DFT results

La2FeTiO6 (space group Fm-3m) | DFT (PBEsol) (remark: without LO-TO splitting) | maximum zone-center phonon frequency (no LO-TO splitting): 766 cm-1
hexagonal Al$_2$SeS (space group P-6m2), biaxial ε$_∥$ = -0.8%, (0001) plane | PET-OMat-S+D3(BJ) (machine-learned potential) (remark: without LO-TO splitting) | maximum zone-center phonon frequency (no LO-TO splitting): 481 cm-1
tetragonal In$_2$PAs (space group P-4m2), [001] axis strained uniaxially by +3% | GFN1-xTB (tight binding) (remark: without LO-TO splitting) | maximum zone-center phonon frequency (no LO-TO splitting): 322 cm-1
monoclinic TaAs$_2$ (space group C2/m), biaxial ε$_∥$ = +1.6%, (010) plane | DFT (PBEsol) (remark: without LO-TO splitting) | maximum zone-center phonon frequency (no LO-TO splitting): 261 cm-1 [experiment: unstrained TaAs2 (monoclinic, C2/m): highest zone-centre phonon 286.3 cm⁻¹ (single crystal, 10 K, polarized Raman scattering)]
LiC (space group Immm), +1% biaxial strain in the (001) plane | MACE-MPA-0 (machine-learned potential) (remark: without LO-TO splitting) | maximum zone-center phonon frequency (no LO-TO splitting): 1764 cm-1 [experiment: unstrained LiC (Immm): highest zone-centre phonon 1872 cm⁻¹ (powder, Raman at room temperature)]
rhombohedral LiSbF$_4$ (space group R-3m) | DFT (PBE) (remark: without LO-TO splitting) | maximum zone-center phonon frequency (no LO-TO splitting): 438 cm-1
rhombohedral ScAlO$_3$ (space group R3c) | rigid-ion Morse (force field) (remark: without LO-TO splitting) | maximum zone-center phonon frequency (no LO-TO splitting): 827 cm-1
tetragonal CdTeMoO$_6$ (space group P-42$_1$m), biaxial ε$_∥$ = +1%, (001) plane | PET-MAD-S 1.6+D3(BJ) (machine-learned potential) (remark: without LO-TO splitting) | maximum zone-center phonon frequency (no LO-TO splitting): 938 cm-1
cubic CuMg (space group Pm-3m), +2.25% shear, axes [001] and [110] | EAM (force field) (remark: without LO-TO splitting) | maximum zone-center phonon frequency (no LO-TO splitting): 274 cm-1
rhombohedral Zn$_2$SnGeO$_6$ (space group R3) | DFT (PBEsol) (remark: without LO-TO splitting) | maximum zone-center phonon frequency (no LO-TO splitting): 695 cm-1
rhombohedral GaAlN$_2$ (space group R3m) | PBE+D3(BJ) (remark: without LO-TO splitting) | maximum zone-center phonon frequency (no LO-TO splitting): 713 cm-1
cubic PbSiO$_3$ (space group Pm-3m) | DFT (PBE) (remark: without LO-TO splitting) | maximum zone-center phonon frequency (no LO-TO splitting): 524 cm-1
trigonal Al$_3$As$_2$Sb (space group P3m1), +1.5% [0001] uniaxial strain, lateral dimensions fixed | DFT (PBEsol) (remark: without LO-TO splitting) | maximum zone-center phonon frequency (no LO-TO splitting): 359 cm-1
Pd3Cu (space group Pmmm) | DFT (PBEsol) (remark: without LO-TO splitting) | maximum zone-center phonon frequency (no LO-TO splitting): 235 cm-1
trigonal ZnGeN$_2$ (space group P3m1), +2.4% [11-20] uniaxial strain, lateral dimensions fixed | PET-OMAD-S (machine-learned potential) (remark: without LO-TO splitting) | maximum zone-center phonon frequency (no LO-TO splitting): 743 cm-1 [experiment: unstrained ZnGeN2 (Pna21): highest zone-centre phonon 785.9 cm⁻¹ (single crystal, polarized micro-Raman)]
trigonal Ge$_5$Sn$_7$ (space group P3m1) | r2SCAN meta-GGA (remark: without LO-TO splitting) | maximum zone-center phonon frequency (no LO-TO splitting): 264 cm-1
α-NaFeO2-type SrHfN2 (space group R-3m) | DFT-LDA (remark: without LO-TO splitting) | maximum zone-center phonon frequency (no LO-TO splitting): 618 cm-1
cubic Cs$_2$GeCl$_6$ (space group Fm-3m), biaxial ε$_∥$ = -2.25%, (001) plane | DFT (PBE) (remark: without LO-TO splitting) | maximum zone-center phonon frequency (no LO-TO splitting): 291 cm-1
cubic BSb (space group F-43m) | DFT (PBE) (remark: without LO-TO splitting) | maximum zone-center phonon frequency (no LO-TO splitting): 586 cm-1
rhombohedral In$_5$N$_2$Sb$_3$ (space group R3m) | PET-OMat-S (machine-learned potential) (remark: without LO-TO splitting) | maximum zone-center phonon frequency (no LO-TO splitting): 486 cm-1
rhombohedral Al$_2$PAs (space group R3m), [11-20] axis strained uniaxially by +0.75% | DFT (PBE) (remark: without LO-TO splitting) | maximum zone-center phonon frequency (no LO-TO splitting): 407 cm-1
α-Ti (space group P63/mmc), -0.8% biaxial strain in the (0001) plane | vdW-DF-C09 (remark: without LO-TO splitting) | maximum zone-center phonon frequency (no LO-TO splitting): 193 cm-1
SrPtAs (space group P63/mmc), -3.6% uniaxial strain along [1-100], other dimensions held | DFT (PBE) (remark: without LO-TO splitting) | maximum zone-center phonon frequency (no LO-TO splitting): 235 cm-1
1T-SnSe2 (space group P-3m1), +2.4% biaxial strain in the (0001) plane | r2SCAN+rVV10 (remark: without LO-TO splitting) | maximum zone-center phonon frequency (no LO-TO splitting): 239 cm-1
HfGeO4 (space group Cmmm) | DFT-LDA (remark: without LO-TO splitting) | maximum zone-center phonon frequency (no LO-TO splitting): 821 cm-1
Pb3Hg3Se2Te4 (space group P3m1) | PET-MAD-S 1.6 (machine-learned potential) (remark: without LO-TO splitting) | maximum zone-center phonon frequency (no LO-TO splitting): 152 cm-1
K3LaI6 (space group Fm-3m) | DFT (PBEsol) (remark: without LO-TO splitting) | maximum zone-center phonon frequency (no LO-TO splitting): 153 cm-1
cubic Ge$_7$C (space group P-43m) | SevenNet-l3i5 (machine-learned potential) (remark: without LO-TO splitting) | maximum zone-center phonon frequency (no LO-TO splitting): 504 cm-1
rhombohedral Ni$_2$ZrTiO$_6$ (space group R3) | rigid-ion Morse (force field) (remark: without LO-TO splitting) | maximum zone-center phonon frequency (no LO-TO splitting): 800 cm-1
FeTeSe (space group Pmn21), +1.5% uniaxial strain along [010] | PET-OMat-S (machine-learned potential) (remark: without LO-TO splitting) | maximum zone-center phonon frequency (no LO-TO splitting): 271 cm-1
SnSbBr (space group P3m1) | DFT-LDA (remark: without LO-TO splitting) | maximum zone-center phonon frequency (no LO-TO splitting): 171 cm-1
B2 NiAl (space group Pm-3m) | DFT (PBE) (remark: without LO-TO splitting) | maximum zone-center phonon frequency (no LO-TO splitting): 289 cm-1